We ran MACE-MPA-0 (machine-learned potential) on monoclinic scandium indium nitride (Sc5InN6) [P2/m, no. 10] (+2% uniaxial strain parallel to [010]) and found that its minimum optical phonon frequency ω_min at the Γ point (imaginary modes negative) is 114.3 cm⁻¹.
When orthorhombic Cu2GeSe3 (biaxially strained by -1.5% in the (001) plane, cell otherwise fixed) is calculated with PBE, the calculated band gap is 0.0 eV. Experiment gives unstrained Cu2GeSe3 (Imm2) a band gap of 0.78 eV.
When rhombohedral Si2CGe [R3m, no. 160] is calculated with PBE, the cell length a is 3.447 angstrom, the mass per unit volume is 3.806 g cm⁻³, the mean NN distance is 2.044 angstrom, the shortest Si nearest-neighbour distance is 1.914 angstrom and the maximum first-shell bond length around silicon is 2.061 angstrom.
We ran PBE on Cd3ZnSe4 [P21] (+1.5% uniaxial strain along [001]) and found that its average electron effective mass is 0.08 m_0.
We ran PBEsol on tetragonal intermetallic MnNi2Cu2 [I4/mmm, no. 139] and found that its density of states within about 0.2 eV of the Fermi energy is 1.183 states/eV per atom, its electron spin polarization in an energy window around E_F is -49.40 % and its maximum atom-resolved spin moment is 2.734 Bohr magnetons.
We ran PET-OMat-S (machine-learned potential) on cubic iron gallium sulfide (Fe4GaS8) [F-43m, no. 216] (remark: not the ground state) and found that its bulk modulus K is 58 GPa.
When monoclinic scandium vanadium copper oxide (ScV4Cu3O12) [C2/m, no. 12] is calculated with PBE+U, the V/N is 10 Å3/atom.
We ran PBE on Ti6Ni7Ga16 [Fm-3m] (at 4.5 GPa) and found that its density of states within about 0.4 eV of the Fermi energy is 0.423 states/eV per atom.
We ran SCAN on Ti2Ru3RhAl2 [P4/mmm] (+1% biaxial strain in the (001) plane) and found that its calculated band gap is 0.0 eV.
When tetragonal WSi2 [I4/mmm] (-1.5% uniaxial strain along [100]) is calculated with PBE, the density of states within about 0.2 eV of the Fermi energy is 0.098 states/eV per atom, the strain energy is 3.749 meV per atom and the applied uniaxial stress (σ > 0 for tension) is -5.880 GPa.
When K4BeP2 [R-3m] is calculated with PBEsol, the average electron effective mass is 0.30 m_0.
We ran r2SCAN on cubic CsPbBr3 and found that its V/N is 41 Å3/atom. As measured, it has a volume of 40.45 Å³/atom (diffraction).
We ran PBEsol on HfZrO4 [P21/m] (-0.8% biaxial strain in the (001) plane) (remark: doubtful) and found that its directional harmonic mean hole mass ⟨1/m_h*⟩⁻¹ is 1.892 m_0.
When β-Si3N4 (biaxially strained by +1% in the (0001) plane, cell otherwise fixed) is calculated with GFN1-xTB (tight binding), the average electron effective mass is 1.25 m_0. As measured, Si3N4 (amorphous) has an electron mass of 0.5 m_e (film, approximate value).
When CaPd5 [P6/mmm] is calculated with PBEsol, the elastic tensor component C33 is 269.6 GPa, the elastic tensor component C44 is 59.21 GPa, the Poisson's ratio ν_H in the Hill approximation is 0.307, the polycrystalline longitudinal sound velocity is 4.918 km/s, the shear sound speed (polycrystalline) is 2.595 km/s and the elastic-constant Debye temperature T_D is 332.7 K.
We ran PBEsol on SrMn2As2 [P-3m1] (+2% biaxial strain in the (0001) plane) (remark: not the ground state) and found that its cell length a is 4.041 angstrom, its unit-cell edge length c is 7.168 angstrom, its mass per unit volume is 5.689 g cm⁻³, its mean NN distance is 2.518 angstrom, its shortest Mn nearest-neighbour distance is 2.375 angstrom and its maximum first-shell bond length around manganese is 2.447 angstrom. Experiment gives SrMn2As2 (trigonal, corrugated honeycomb Mn layers, P-3m1) a = 4.29, c = 7.24 Å (single crystal, 5 K, single-crystal neutron diffraction).